Simulation summary

(001)-oriented TiN surface, thickness t = 19.1 Å | DFT-LDA | density of states N(E) averaged over approximately E$_F$ ± 0.2 eV 0.415 states/eV per atom
trigonal InAlAsP (P3m1) | DFT (PBEsol) | calculated lowest direct band-gap energy E$_{dir}$ 1.132 eV
monoclinic Ba$_2$GeSe$_2$Te$_2$ (P2$_1$/m), I$_{Te}$ (site 2 of 2), 1 of 8 replaced | MACE-MPA-0 (machine-learned potential) | substitution energy E$_{sub}$ -0.46 eV
Hf3Si3N8 (R3), neutral Si vacancy, 28-atom cell | PBE0@PBE (remark: doubtful) | calculated widest DOS gap near the Fermi level E$_F$ 2.012 eV
(11-20)-oriented trigonal MgZnO$_2$ surface (P3m1), thickness t = 4.9 Å | PBE0@PBE | calculated lowest direct band-gap energy E$_{dir}$ 4.758 eV [experiment: MgZnO2 (alloy, P63mc): band gap 4.5 eV (film)]
SnGeSi14 (P-42m), As substituting for Si (site 5 of 5), 1 in 28 | PET-OMat-S (machine-learned potential) | substitution energy E$_{sub}$ 0.34 eV
orthorhombic Sc$_7$AlN$_8$ (Cmmm), v$_{Sc}^{0}$ (site 2 of 3), relative to the pure elements, supercell of 32 atoms | DFT (r2SCAN) (remark: doubtful: it includes the strain energy of another functional's geometry) | defect formation enthalpy ΔH$_f$ 9.86 eV
orthorhombic AuAg$_7$ (Pmm2), v$_{Ag}^{0}$ (site 1 of 7), 32-site supercell | DFT (PBEsol) | avg. 1NN radial relaxation around the defect (+ outward, − inward) -0.034 angstrom | maximum host-atom displacement Δr$_{max}$ 0.070 angstrom
tetragonal BaSrRuO$_4$ (I4mm) | PBEsol+U | density of states N(E) averaged over approximately E$_F$ ± 0.4 eV 0.524 states/eV per atom
orthorhombic CsGdCdTe$_3$ (Cmcm), v$_{Te}^{0}$ (3-fold site), 36-site supercell | DFT (PBEsol) | M$_{tot}$ per cell 42 Bohr magnetons | maximum site-projected spin moment 6.909 Bohr magnetons
monoclinic Sc$_5$InN$_6$ (C2/m) | DFT (r2SCAN) | calculated electronic band gap 0.80 eV
tetragonal CuO (P4$_2$/mmc) | DFT (PBE) | formation energy per atom -0.56 eV/atom [experiment: CuO (C2/c): formation enthalpy -155 kJ/mol (298 K, rounded value given as exercise data)]
tetragonal YScInN$_3$ (I4mm) | DFT (PBE) | C$_{13}$ 113.9 GPa | C$_{33}$ 231.4 GPa | C$_{44}$ 110.7 GPa | Poisson's ratio (Voigt–Reuss–Hill average) 0.243 | polycrystalline P-wave velocity 6.948 km s⁻¹ | isotropic aggregate V$_S$ 4.047 km s⁻¹
trigonal PbGe$_7$ (P3m1), v$_{Pb}^{0}$, 32-site supercell | DFT (PBE) | density of states N(E) averaged over approximately E$_F$ ± 0.4 eV 0.286 states/eV per atom
tetragonal PbPd$_2$As$_2$ (P4/nmm), Pb$_{Pd}^{0}$ (5-fold site), relative to the pure elements, supercell of 30 atoms | SevenNet-l3i5 (machine-learned potential) (remark: doubtful: it relaxed to a cell whose proportions differ from the given one's by over 8%) | defect formation enthalpy ΔH$_f$ 1.23 eV
tellurantimony (Sb$_2$Te$_3$), ultrathin sheet, thickness 1 layer | r2SCAN+D3(BJ) | cleavage energy E$_{cl}$ 0.33 J/m2